First-principles data

When Rb2MgCl2Br2 (space group I4/mmm) is calculated with DFT-LDA, the formation energy is -2.08 eV per atom.

Experiment gives PtSn (P63/mmc) a formation enthalpy of -117 kJ/mol (give or take 0.022, at 298 K, by direct calorimetry). When PtSn (space group P2_13, #198) is calculated with DFT (PBEsol), the formation energy is -0.36 eV per atom.